Calculated properties

DFT (PBEsol) predicts that V5Pt (space group Cmmm, No. 65) (in the unit cell of Ta5Pt) has a lowest ω_opt(Γ) (< 0 if imaginary) of 10.18 cm^-1.
DFT (PBEsol) gives Ba2Sn3O8 (space group C2/m, No. 12) a lowest ω_opt(Γ) (< 0 if imaginary) of 92.70 cm^-1, a mean high-frequency relative permittivity of 3.862 and a n_∞ (orientational average) of 1.965.
DFT (PBEsol) predicts that cubic antiperovskite Ca3GeO (space group Pm-3m) (+1.5% uniaxial strain along [001], other dimensions held) has a lowest ω_opt(Γ) (< 0 if imaginary) of 98.37 cm^-1.
PET-OMat-S (machine-learned potential) gives Gd3RhZn2 (space group P4/mmm, No. 123) a lowest ω_opt(Γ) (< 0 if imaginary) of 43.58 cm^-1.
DFT (PBEsol) gives ordered LiCl0.75Br0.25 (space group Pm-3m, No. 221) a lowest ω_opt(Γ) (< 0 if imaginary) of 94.76 cm^-1.
r2SCAN meta-GGA gives BaClBr (space group R-3m, No. 166) a lowest ω_opt(Γ) (< 0 if imaginary) of 46.83 cm^-1.
PET-OMat-S (machine-learned potential) predicts that LiPtGa (space group P6_3/mmc, No. 194) has a lowest ω_opt(Γ) (< 0 if imaginary) of -33.15 cm^-1.
r2SCAN meta-GGA gives Sr2YAgF8 (space group I4/mmm, No. 139) a lowest ω_opt(Γ) (< 0 if imaginary) of 73.82 cm^-1, a mean high-frequency relative permittivity of 2.350, a n_∞ (orientational average) of 1.533 and a linear birefringence (e-ray index minus o-ray index) of -0.008.
DFT-LDA gives TiNbCN (space group P4/mmm, No. 123) (in the unit cell of ZrNbCN) a lowest ω_opt(Γ) (< 0 if imaginary) of 192.8 cm^-1.
PET-OMat-S (machine-learned potential) predicts that SrZn2InSi (space group I4mm, No. 107) has a lowest ω_opt(Γ) (< 0 if imaginary) of 52.80 cm^-1.
PET-OMat-S (machine-learned potential) gives ordered Si0.5Ge0.3Sn0.2 (space group R3m, No. 160) (pressure: 1 GPa) a lowest ω_opt(Γ) (< 0 if imaginary) of 37.16 cm^-1.
PET-MAD-S 1.6 (machine-learned potential) gives Ge2BiSbSe5 (space group Cm, No. 8) a lowest ω_opt(Γ) (< 0 if imaginary) of -86.27 cm^-1.
In experiments on CaMg2Bi2 (P-3m1), the thermal conductivity is 2.9 W/(m K) (polycrystal, 302 K, less the electrons' part) and the thermal conductivity is 2.91 W/(m K) (polycrystal, 295 K, less the electrons' part, measured total less Wiedemann-Franz electronic part). r2SCAN meta-GGA gives CaMg2Bi2 (space group P-3m1) a lowest ω_opt(Γ) (< 0 if imaginary) of 58.64 cm^-1, a mean κ_lat (T = 300 K) of 4.766 W/mK, a κ_L perpendicular to c at 300 K of 4.821 W/mK, a κ_L,c(300 K) of 4.657 W/mK and a direction-averaged lattice contribution to the thermal conductivity at 300 K with every element isotopically pure of 4.795 W/mK.
r2SCAN meta-GGA predicts that MoMn2Al (space group Fm-3m, No. 225) (remark: doubtful) has a lowest ω_opt(Γ) (< 0 if imaginary) of 176.2 cm^-1.
HSE06 hybrid DFT predicts that YCo4Ga (space group F-43m, No. 216) has a lowest ω_opt(Γ) (< 0 if imaginary) of 109.6 cm^-1.
PET-OMAD-S (machine-learned potential) predicts that Sc2MoB6 (space group P6/mmm, No. 191) has a lowest ω_opt(Γ) (< 0 if imaginary) of 245.6 cm^-1.
r2SCAN meta-GGA predicts that γ-TaNO (uniaxial [001] strain of -1.5%) has a lowest ω_opt(Γ) (< 0 if imaginary) of 64.65 cm^-1, a mean high-frequency relative permittivity of 6.732 and a n_∞ (orientational average) of 2.595.
PBEsol+D3(BJ) gives BaSrTe2 (space group R3m) a lowest ω_opt(Γ) (< 0 if imaginary) of 83.50 cm^-1.
HSE12s+SOC predicts that Cs2RbSbF6 (space group Fm-3m, No. 225) has a lowest ω_opt(Γ) (< 0 if imaginary) of -103.5 cm^-1.
PET-OMat-S (machine-learned potential) predicts that Cu2Al3 (space group P-3m1) (+3.6% shear strain between [11-20] and [0001]) has a lowest ω_opt(Γ) (< 0 if imaginary) of 117.4 cm^-1.
r2SCAN meta-GGA gives RbSnP (space group R3m, No. 160) a lowest ω_opt(Γ) (< 0 if imaginary) of 63.78 cm^-1, a mean κ_lat (T = 300 K) of 3.860 W/mK, a κ_L perpendicular to c at 300 K of 4.660 W/mK, a κ_L,c(300 K) of 2.262 W/mK and a direction-averaged lattice contribution to the thermal conductivity at 300 K with every element isotopically pure of 4.011 W/mK.
BEEF-vdW gives Co3PdN (space group Pm-3m, No. 221) a lowest ω_opt(Γ) (< 0 if imaginary) of 108.6 cm^-1.
Measurements on ZrS2 (P-3m1) find a thermal conductivity of 2.22 W/(m K). r2SCAN+D3(BJ) gives 1T-zirconium disulfide (space group P-3m1, No. 164) a lowest ω_opt(Γ) (< 0 if imaginary) of 163.7 cm^-1, a mean κ_lat (T = 300 K) of 13.25 W/mK, a κ_L perpendicular to c at 300 K of 18.02 W/mK and a direction-averaged lattice contribution to the thermal conductivity at 300 K with every element isotopically pure of 13.47 W/mK.
r2SCAN meta-GGA gives yttrium tantalate (space group C2/m, No. 12) a lowest ω_opt(Γ) (< 0 if imaginary) of 45.84 cm^-1, a mean κ_lat (T = 300 K) of 6.708 W/mK and a direction-averaged lattice contribution to the thermal conductivity at 300 K with every element isotopically pure of 6.711 W/mK.